First-principles data

ordered In0.3Al0.7Sb [C222, no. 21]
functional: r2SCAN+rVV10
volume: 30.7 Å³/atom

sodium uranate(V) [Pnma, no. 62]
functional: r2SCAN
volume: 14.1 Å³/atom
expt.: volume 14.11 Å³/atom (diffraction)

Rb4S7Sc14Se14 [R3, no. 146]
functional: r2SCAN
volume: 25.7 Å³/atom

As2O5Sn [C2/c, no. 15]
functional: r2SCAN
volume: 13.8 Å³/atom

CsNi20Sn4Te8 [P4/mmm, no. 123]
functional: r2SCAN+rVV10
volume: 20.6 Å³/atom

NdCu3Ni4O12 [Im-3]
functional: r2SCAN
volume: 9.3 Å³/atom

Hf2O12Ra2Si3 [P2_13, no. 198], spin-unpolarized
functional: r2SCAN
volume: 14.6 Å³/atom

AlBa2BiS4Se [Pnma, no. 62]
functional: r2SCAN+rVV10
volume: 27.6 Å³/atom

Al4MnNi3 [Cmmm, no. 65]
functional: r2SCAN
volume: 12.3 Å³/atom

Al16Ni2Pd5Sc6 [I4/mmm, no. 139]
functional: r2SCAN
volume: 16.1 Å³/atom

MgO28STi7V7 [P1, no. 1]
functional: r2SCAN+U
volume: 12.2 Å³/atom

BrMnSe15W7 [Cm, no. 8]
functional: r2SCAN+rVV10
volume: 20.9 Å³/atom

Au3Pt7Se20 [C2/m, no. 12], spin-unpolarized
functional: r2SCAN+rVV10
volume: 20.7 Å³/atom

RaTiO3 [Pm-3m]
functional: r2SCAN+rVV10
volume: 13.2 Å³/atom

BeOs3Si4Y2 [P-4m2, no. 115]
functional: r2SCAN
volume: 16.3 Å³/atom

Au8BaCaGe8Sc6 [P3, no. 143]
functional: r2SCAN
volume: 20.2 Å³/atom